ScTaSbP in P-6m2 was studied in PET-OMat-S (machine-learned potential), where its bulk modulus K equals 108 GPa.
Within LDA+SOC, MoC (molybdenum monocarbide) in F-43m (remark: without LO-TO splitting) is found to have a top zone-centre optical mode of 598 1/cm.
Within HSE06@PBE, the indium aluminum nitride InAl<sub>3</sub>N<sub>4</sub> in Cm (uniaxial strain ε = +0.5% along [001]) is found to have a theoretical smallest valence-to-conduction band gap at the same k-point of 3.459 eV.
Zn<sub>2</sub>SnSiO<sub>6</sub> in R3 was studied in MACE-MPA-0+D3(BJ) (machine-learned potential), where its G<sub>VRH</sub> equals 37.63 GPa, its modulus of elasticity (Hill average) equals 104.4 GPa, its elastic constant C<sub>11</sub> equals 314.7 GPa, its elastic constant C<sub>12</sub> equals 143.0 GPa, its elastic constant C<sub>13</sub> equals 77.48 GPa and its elastic constant C<sub>33</sub> equals 216.8 GPa.
Within r²SCAN, Zn<sub>6</sub>Se<sub>3</sub>TeS<sub>2</sub> in P2 is found to have a lattice parameter along the a axis of 6.922 angstrom, a b-axis lattice constant of 3.921 angstrom, a c-axis length of 9.054 angstrom, a density of 5.548 g cm⁻³, a mean nearest-neighbour (NN) spacing of 2.443 angstrom and an angle between the a and c axes of the conventional cell of 90.10 °.
the magnesium cadmium zinc telluride MgCd<sub>2</sub>ZnTe<sub>4</sub> in Cm (-1% (001) biaxial strain) was studied in PBEsol+D3(BJ), where its theoretical smallest valence-to-conduction band gap at the same k-point equals 0.908 eV.
As measured, unstrained ZnTe (zincblende, F-43m) has a static permittivity of 10.4. Within GGA-PBE, ZnTe in F-43m (+2% biaxial strain in the (111) plane, other dimensions held) (remark: doubtful) is found to have a static dielectric constant of 13.0.
Within MACE-MPA-0 (machine-learned potential), the La-Mn-Li compound LaMn<sub>2</sub>Li<sub>3</sub> in P6/mmm (remark: not the ground state) is found to have an elastic constant C<sub>44</sub> of 23.59 GPa, a ν<sub>VRH</sub> of 0.295, a longitudinal sound speed in the polycrystalline material of 3.799 km/s, an isotropic aggregate V<sub>S</sub> of 2.049 km/s and a Θ<sub>D</sub> (elastic) of 255.6 K.
Within TASK, ZnGeO<sub>2</sub> in Cmc2<sub>1</sub> is found to have an electron effective mass m* of 0.36 m0.
As measured, PdTe2 (P-3m1) has a = 4.037, c = 5.132 Å (merenskyite) and a density of 8.29 g/cm³ (CdI2 type, polycrystal). PdTe2 in P-3m1 was studied in GGA-PBE, where its lattice parameter along the a axis equals 4.092 angstrom, its c-axis length equals 5.196 angstrom, its density equals 7.971 g cm⁻³, its mean nearest-neighbour (NN) spacing equals 2.729 angstrom, its minimum first-shell coordination distance d<sub>min</sub> of Pd equals 2.729 angstrom and its maximum first-shell Pd–neighbour separation r<sub>max</sub> equals 2.729 angstrom.
Experimentally, unstrained KAg2PS4 (I-42m) has a = 6.647, c = 8.169 Å (diffraction). KAg<sub>2</sub>PS<sub>4</sub> in I-42m (+2% (100) biaxial strain) was studied in GGA-PBEsol, where its c-axis length equals 8.444 angstrom, its density equals 3.858 g cm⁻³, its mean nearest-neighbour (NN) spacing equals 2.308 angstrom, its minimum first-shell coordination distance d<sub>min</sub> of Ag equals 2.515 angstrom, its maximum first-shell Ag–neighbour separation r<sub>max</sub> equals 2.593 angstrom and its out-of-plane strain normal to (100) equals -2.165 %.
Ta2NbTiN4 in P3m1 was studied in WC, where its average DOS within approximately ±0.4 eV of the Fermi level equals 0.304 states/eV per atom.